DFT results

Q: What does r2SCAN+U+rVV10 give for Rb2WCl6 (#139)?
A: The ρ_calc is 3.85 g/cm³ and the energy above the convex hull of competing phases is -108 meV/atom.

Q: What does HSE give for PbBiO2I (#107)?
A: The computed electronic band gap is 2.63 eV.
Measurements on PbBiO2I (tetragonal, I4/mmm) find a band gap of 1.92 eV (powder, UV-Vis diffuse reflectance).

Q: What does r2SCAN+U give for Cs2NiPdF6 (#160)?
A: The ρ_calc is 5.35 g/cm³ and the energy above the convex hull of competing phases is 5 meV/atom.

Q: What does r2SCAN+U give for LiV2O4 spinel?
A: The V/N is 10.0 Å^3/atom.
Experimentally, it has a volume of 10.00 Å³/atom (295 K, diffraction).

Q: What does r²SCAN give for LiBF4 (#88)?
A: The ρ_calc is 2.42 g/cm³, the energy above the convex hull of competing phases is 33 meV/atom and the cohesion energy is 5.02 eV/atom.
Experimentally, LiBF4 (P3121) has a density of 1.967 g/cm³.

Task: estimate the r²SCAN result for Na5AuAs2 (#194).
Answer: magnetization M 0.00 μ_B/atom

Task: estimate the r²SCAN result for Mn8Zn5Al3 (#139).
Answer: ΔE_f -0.15 eV/atom

Q: What does r²SCAN give for Co2Ni2Be3P (#115)?
A: The computed electronic band gap is 0.00 eV.

Q: What does r²SCAN give for La2AlGe2 (#71)?
A: The V/N is 24.6 Å^3/atom.

Task: estimate the r²SCAN result for YB3C3 (R-3c).
Answer: ΔE_f -0.34 eV/atom

Task: estimate the r²SCAN result for Li7CuF9 (#5) (remark: the magnetic order is undecided).
Answer: max. atomic moment 0.78 Bohr magnetons, volume magnetization μ_0M 0.08 T and magnetic energy difference ΔE = E_other − E_FM (lowest-energy other order) 0.0 meV per magnetic atom

Task: estimate the r²SCAN result for GdSi3 (Pm-3m).
Answer: max. atomic moment 7.00 Bohr magnetons, volume magnetization μ_0M 0.00 T, absolute spin polarisation at the Fermi level 0.0 % and magnetic energy difference ΔE = E_other − E_FM (lowest-energy other order) -26 meV per magnetic atom

Q: What does GGA-PBE give for Tl2PdCl6 (#225)?
A: The V/N is 28.1 Å^3/atom.

Task: estimate the r²SCAN result for MnCoPtAl (#166).
Answer: ΔE_f -0.67 eV/atom

Task: estimate the HSE result for Cu6TaNbS8 (#216).
Answer: computed electronic band gap 2.74 eV

Task: estimate the HSE result for BiCuF6 (R-3).
Answer: ΔE_f -1.97 eV/atom